Simulation summary

crystal	space group	system	theory	result	experimental value
monoclinic Cs2SrMgBi2	P21/m	-	HSE06 hybrid DFT	calculated direct band gap 1.21 eV	-
Cd2Sb3Br	C2/c	-	r²SCAN+rVV10	volume per atom 32.1 Å³/atom	-
triclinic CuV3Se5	P1	-	r²SCAN+rVV10	volume per atom 23.5 Å³/atom	-
tetragonal V2WO6	P42/mnm	-	DFT (PBE)	maximum local magnetic moment 1.19 μ_B; net magnetization 0.00 T; spin polarization ratio at the Fermi energy (absolute value) 0.0 %; E(lowest non-FM order) − E(FM) -27 meV per magnetic atom	ordered moment = 0.9 μB (for V, neutron powder diffraction)
monoclinic BeCO3	P21/c	-	r²SCAN+rVV10	E_form -1.99 eV/atom	BeCO3 (phase not stated): formation enthalpy = -1025.1 kJ/mol (298.15 K)
BaZrF6	Cmme	-	r2SCAN meta-GGA	centre of gravity of the occupied Ba p-orbital PDOS -8.22 eV	-
NaAlC4	P42/nnm	-	r2SCAN meta-GGA	r2SCAN electronic dielectric constant 2.90	-
Cr2OBr2	Fddd	-	r²SCAN+rVV10	theoretical density 4.81 g cm⁻³; energy relative to the most stable decomposition products 103 meV atom⁻¹; cohesive energy per atom 3.98 eV/atom	-
rhombohedral FeAl3O6	R32	-	r²SCAN+U	volume per atom 8.9 Å³/atom	-
monoclinic Mn2Pt3(CN)6	C2/m	-	r2SCAN meta-GGA	volume per atom 12.8 Å³/atom	-
LiCrV6O8	C2/m	-	r²SCAN+U	volume per atom 9.7 Å³/atom	-
SrMnO3	Pm-3m	-	r2SCAN meta-GGA	incompressibility 193 GPa	SrMnO3 (6-layer polytype, P63/mmc): bulk modulus = 143.7 GPa (powder, synchrotron XRD in diamond anvil cell)
triclinic CuPdF6	P-1	-	r2SCAN meta-GGA	volume per atom 11.9 Å³/atom	-
NaLi2NbO4	Pc	no spin	r2SCAN meta-GGA	E_form -2.52 eV/atom	-
orthorhombic RuOCl2	Immm	-	r²SCAN+rVV10	theoretical density 4.30 g cm⁻³; energy relative to the most stable decomposition products -32 meV atom⁻¹; cohesive energy per atom 4.03 eV/atom	-
hexagonal TaRe2	P63/mmc	-	r2SCAN meta-GGA	E_form -0.17 eV/atom	-